formula  space group  case  method  remark  result  expt.
NbMo2N3  P-3m1  -  MACE-MPA-0 (machine-learned potential)  -  lowest zone-centre optic mode frequency (negative when imaginary) 72.68 cm⁻¹  -
Sr2MgWO6  I4/m, No. 87  +1% equibiaxial strain in (001)  PET-OMat-S (machine-learned potential)  without LO-TO splitting  highest optical phonon frequency at Γ 806 cm⁻¹  unstrained Sr2MgWO6 (I4/m): highest zone-centre phonon 857 cm⁻¹ (powder, Raman)
Ba2TiTaO6  P4/mmm, No. 123  -  SCAN  doubtful  maximum local spin moment 0.501 μB  -
Li7Mn4CoO12  C2  +1% biaxial strain in the (001) plane  PBE0  not the ground state  magnetic moment per atom 0.58 μB per atom  -
cristobalite-type BAsO4  I-4, No. 82  +0.75% equibiaxial strain in (110)  BLYP  -  calculated E_g^dir 5.027 eV  -
Sr2TiTaO6  P4/mmm, No. 123  uniaxially strained by -3% along [100]  MACE-MPA-0 (machine-learned potential)  -  total energy per atom referenced to zero strain 11.75 meV/atom; applied uniaxial stress (σ > 0 for tension) -10.18 GPa  -
Ca3SbN  Pm-3m  +1% uniaxial strain along [110]  DFT (PBE)  -  lowest zone-centre optic mode frequency (negative when imaginary) 100.3 cm⁻¹  -
Bi2Sb4Se2Te7  Cm, No. 8  -  PET-MAD-S 1.6+D3(BJ) (machine-learned potential)  -  bulk modulus B 29 GPa  -
Ti  Fm-3m  -  CHGNet 0.3.0 (machine-learned potential)  -  G_H 6.06 GPa; Hill-averaged Young's modulus 17.76 GPa; elastic stiffness c11 87.90 GPa; elastic stiffness c12 81.38 GPa; elastic stiffness c44 9.17 GPa; Poisson's ratio (Hill) 0.465  Ti (P63/mmc): shear modulus 43.8 GPa (293 K, isotropic aggregate), Poisson's ratio 0.34 (>99% pure); Ti (hcp, P63/mmc): Young's modulus 116 GPa
BiNb2PS4  P-3m1, No. 164  -  PET-OMAD-S (machine-learned potential)  -  bulk modulus B 88 GPa  -
ordered W0.5Mo0.5O3  Amm2, No. 38  +2% equibiaxial strain in (001)  revPBE  -  total energy per atom referenced to zero strain 9.411 meV/atom; ⟨σ_∥⟩ (tension positive) 5.035 GPa  -
Ti2Si3C5  P3m1, No. 156  -  DFT (r2SCAN)  doubtful  hole effective mass (harmonic mean over directions) 1.948 mₑ  -
Sr2PtSeO6  I4/m, No. 87  -  DFT (PBE)  -  mass per unit volume 6.986 g/cm3; mean nearest-neighbour (NN) spacing 2.128 Å; a 5.612 Å; c-axis lattice parameter 8.231 Å; ⟨d⟩ from the Se site to its 6 NNs 2.009 Å  -
In4TeSe2S  R3m, No. 160  -0.75% equibiaxial strain in (0001)  MACE-MPA-0+D3(BJ) (machine-learned potential)  -  total energy per atom referenced to zero strain 0.755 meV/atom; ⟨σ_∥⟩ (tension positive) -0.542 GPa  -
NbMo2ReS8  P-6m2  -  revPBE  doubtful: it includes the strain energy of another functional's geometry  heat of formation -0.65 eV atom⁻¹  -
HfZr4Ti3Si8  Pm  -  PET-MAD-S 1.6 (machine-learned potential)  -  heat of formation -0.88 eV atom⁻¹  -